Task: estimate the optB86b-vdW result for orthorhombic cesium lead bromide (space group Pnma, No. 62) (remark: it relaxed far from the starting structure).
Answer: isotropic shear modulus 6.67 GPa, orientation-averaged Young's modulus 17.8 GPa, polycrystalline Poisson's ratio ν 0.333, elastic constant C11 31.1 GPa, elastic constant C12 13.3 GPa and elastic constant C13 17.6 GPa
Experiment gives it a Young's modulus of 15.8 GPa.

Task: estimate the HSE06+D3 result for rutile MgF2 (space group P42/mnm).
Answer: elastic constant C33 212 GPa, elastic constant C44 57.3 GPa and elastic constant C66 104 GPa
In the lab, it shows a C33 of 199 GPa (tetragonal, single crystal, 298 K), a C44 of 56.7 GPa (298 K, ultrasonic pulse superposition) and a C66 of 95.5 GPa (tetragonal, single crystal, 298 K).

Q: What does optB88-vdW give for B2 O10 Pb4 S1 (space group P2₁/c, No. 14)?
A: The calculated smallest direct band-gap energy E_g,dir is 3.15 eV.
As measured, B2 O10 Pb4 S1 (P21/c) has a band gap of 4.03 eV (monoclinic).

Q: What does PBEsol give for Co1 Pt3 (space group Pm3̄m, No. 221)?
A: The isotropic shear modulus is 108 GPa, the orientation-averaged Young's modulus is 285 GPa, the polycrystalline Poisson's ratio ν is 0.322, the elastic constant C11 is 370 GPa, the elastic constant C12 is 214 GPa and the elastic constant C13 is 214 GPa.
In the lab, it shows a C11 of 297 GPa (L12 ordered (Cu3Au type), single crystal, 300 K, inelastic neutron scattering).

Task: estimate the vdW-DF3-opt2 result for skutterudite rhodium triarsenide.
Answer: calculated bandgap energy 0.00 eV

Task: estimate the r2SCAN+D3 result for bismuth zinc oxyborate (Bi₂ZnB₂O₇) (space group Pba2, No. 32).
Answer: isotropic shear modulus 49.8 GPa, orientation-averaged Young's modulus 130 GPa, polycrystalline Poisson's ratio ν 0.303, elastic constant C11 180 GPa, elastic constant C12 72.1 GPa and elastic constant C13 77.9 GPa

Task: estimate the HSE06 result for Cs1 Er1 Te3 Zn1 (space group Cmcm, No. 63).
Answer: cell volume per atom 36.7 Å3/atom
As measured, it has a volume of 35.01 Å³/atom (153 K, diffraction).

Task: estimate the vdW-DF-cx result for Br9 Rb3 Sb2 (space group P3̄m1, No. 164).
Answer: cell volume per atom 36.0 Å3/atom
Measurements on Br9 Rb3 Sb2 (P-3m1) find a volume of 37.89 Å³/atom (diffraction).

Q: What does MS2 give for shandite Co₃Sn₂S₂?
A: The a-axis length is 5.359 Å and the lattice constant c is 13.108 Å.
In experiments on it, a = 5.368, c = 13.183 Å (shandite, single crystal, hexagonal setting, diffraction).

Q: What does rVV10 give for β-lithium gallate?
A: The cell volume per atom is 11.1 Å3/atom.
Experiment gives LiGaO2 (Pna21) a volume of 10.75 Å³/atom (diffraction).

Task: estimate the r2SCAN0 result for Li3N (space group P6/mmm) (on the r2SCAN structure).
Answer: calculated smallest direct band-gap energy E_g,dir 3.16 eV

Task: estimate the HSE06+D3 result for cubic cesium sodium iron chloride.
Answer: calculated bandgap energy 3.15 eV
Experimentally, it has a band gap of 2.07 eV.

Q: What does HSE06 give for 1T-TiSe2 (space group P-3m1)?
A: The formation enthalpy is -1.28 eV/atom.

Q: What does LAK give for lithium hydroxide (LiOH) (space group P4/nmm, No. 129)?
A: The formation enthalpy is -1.67 eV/atom.
In the lab, it shows a formation enthalpy of -487.2 kJ/mol (tetragonal, 298 K).

Q: What does HSE06+D3 give for antifluorite magnesium plumbide?
A: The a-axis length is 6.693 Å.
In the lab, Mg2Pb (Fm-3m) shows a = 6.85 Å (antifluorite).

Q: What does OFR2 give for FeGa3 (space group P42/mnm)?
A: The longitudinal sound velocity is 5.47 km s⁻¹, the transverse sound velocity v_t is 3.20 km s⁻¹ and the T_D is 423 K.
In experiments on it, the Debye temperature is 382 K (single crystal, calorimetric, T^3 term of heat capacity below 3 K).

Q: What does r2SCANh give for Mn2 Mo3 O8 (space group P6₃mc, No. 186) (on the r2SCAN+U structure)?
A: The calculated bandgap energy is 2.28 eV.

Q: What does MS2 give for WCl4 (space group C2/m)?
A: The a-axis length is 12.557 Å, the lattice constant b is 6.440 Å, the lattice constant c is 8.404 Å and the angle β between lattice vectors a and c is 130.35 degrees.
When WCl4 (C2/m) is measured, a = 11.782, b = 6.475, c = 8.062 Å (single crystal, single-crystal X-ray diffraction, on the paper's own axes).

Task: estimate the vdW-DF3-opt2 result for monoclinic boron sulfide (space group P2₁/c, No. 14).
Answer: a-axis length 3.887 Å, lattice constant b 10.711 Å, lattice constant c 18.593 Å and angle β between lattice vectors a and c 98.42 degrees

Q: What does r²SCAN give for layered lithium cobalt oxide (space group R3̄m, No. 166)?
A: The a-axis length is 2.809 Å and the lattice constant c is 13.944 Å.
In the lab, it shows a = 2.82, c = 14.06 Å (layered).

Task: estimate the optB86b-vdW result for alpha-cobalt orthosilicate.
Answer: a-axis length 10.021 Å, lattice constant b 5.910 Å and lattice constant c 4.852 Å
In experiments on it, a = 10.287, b = 5.989, c = 4.778 Å (55 K, diffraction, on the paper's own axes).

Task: estimate the vdW-DF2 result for sodium ferrite (NaFeO₂) (space group Pna2₁, No. 33).
Answer: a-axis length 5.797 Å, lattice constant b 7.098 Å and lattice constant c 5.504 Å
In the lab, NaFeO2 (Pna21) shows a = 5.672, b = 7.136, c = 5.377 Å (diffraction, on the paper's own axes).

Q: What does r2SCAN+D3 give for lanthanum oxybromide (LaOBr) (space group P4/nmm, No. 129)?
A: The cell volume per atom is 21.3 Å3/atom.
In the lab, LaOBr (P4/nmm) shows a volume of 21.07 Å³/atom (diffraction).

Q: What does AFQMC, under hydrostatic pressure give for antifluorite Na2S (space group Fm-3m) (on the r2SCAN structure) (remark: in a supercell of 12 atoms, carried to the infinite crystal by the RPA)?
A: The K_0 is 30 GPa.
Experimentally, it has a bulk modulus of 49.4 GPa (antifluorite, isothermal, literature value used as model input).

Task: estimate the revTPSS result for As1 Ce1 Rh1 (space group Pnma, No. 62).
Answer: isotropic shear modulus 46.1 GPa, orientation-averaged Young's modulus 122 GPa, polycrystalline Poisson's ratio ν 0.329, elastic constant C11 109 GPa, elastic constant C12 77.9 GPa and elastic constant C13 101 GPa

Task: estimate the revTPSS result for C14 HfAl₂.
Answer: formation enthalpy -0.47 eV/atom

Task: estimate the vdW-DF-cx result for CoF2 (space group P42/mnm).
Answer: calculated smallest direct band-gap energy E_g,dir 0.47 eV

Q: What does HSE06 give for orthorhombic calcium zirconate?
A: The isotropic shear modulus is 95.6 GPa, the orientation-averaged Young's modulus is 240 GPa, the polycrystalline Poisson's ratio ν is 0.256, the elastic constant C11 is 312 GPa, the elastic constant C12 is 90.7 GPa and the elastic constant C13 is 117 GPa.
Experimentally, it has a Young's modulus of 180 GPa (ceramic).

Q: What does revPBE+D3 give for Be (space group P63/mmc) (remark: without LO-TO splitting)?
A: The highest optical phonon frequency at Γ is 807 cm-1.

Task: estimate the PBE0 result for rock-salt SrO (space group Fm-3m).
Answer: zone-centre transverse optical phonon frequency 209 cm-1
In experiments on it, the zone-centre TO phonon is 227 cm⁻¹.

Q: What does PBE0 give for LiF (space group Fm-3m)?
A: The a-axis length is 4.009 Å.
In the lab, it shows a = 4.02 Å (sodium chloride structure, 298 K).

Task: estimate the BLYP result for PbBi2S4 (space group Pnma) (remark: it relaxed far from the starting structure).
Answer: cell volume per atom 29.6 Å3/atom
Experimentally, PbBi2S4 (Pnma) has a volume of 24.86 Å³/atom (diffraction).